{"compound": "AgCo", "space_group": "R-3m, No. 166", "system": "ε_biax = -0.8% in the (0001) plane", "method": "PBEsol", "out-of-plane strain ε⊥ for the (0001) orientation [%]": 0.596}
{"compound": "OsMnSi2", "space_group": "P21, No. 4", "system": "at 12 GPa", "method": "r2SCAN", "magnetization M [μB/atom]": 0.2}
{"compound": "Na4HgP2", "space_group": "R-3m", "system": "+1.5% uniaxial strain along [0001]", "experiment": "unstrained Na4HgP2 (R-3m): volume = 26.32 Å³/atom (diffraction)", "method": "PET-OMat-S+D3(BJ) (machine-learned potential)", "mean atomic volume [Å³/atom]": 25}
{"compound": "HfBaP2O8", "space_group": "P-3m1, No. 164", "method": "r2SCAN", "strong-absorption edge at α = 10 × 10⁴ cm⁻¹ [eV]": 6.010, "reflectance at 589 nm [%]": 6.924, "RI at 589 nm": 1.714, "extinction coefficient at 589 nm": 0.000, "RI at 193 nm": 2.167, "extinction coefficient at 193 nm": 0.467}
{"compound": "SbO2IF8", "space_group": "P21/c", "system": "at 8 GPa", "method": "DD-PBE0", "theoretical lowest direct band-gap energy E_dir [eV]": 6.926}
{"compound": "RbPH", "space_group": "P1, No. 1", "method": "PBEsol", "lowest zone-center optical phonon frequency (negative if imaginary) [cm-1]": 64.55}
{"compound": "RhFeTaTi", "space_group": "F-43m, No. 216", "method": "BLYP", "density of electronic states g(E) within roughly 0.2 eV on either side of the Fermi level [states/eV per atom]": 1.103, "avg. Fermi velocity vF [10⁵ m/s]": 3.184, "spin polarization near the Fermi level [%]": 17.86, "maximum local spin moment [μ_B]": 1.451}
{"compound": "CuV", "space_group": "P4/mmm, No. 123", "method": "PBEsol", "density of electronic states g(E) within roughly 0.2 eV on either side of the Fermi level [states/eV per atom]": 1.175, "avg. Fermi velocity vF [10⁵ m/s]": 3.873}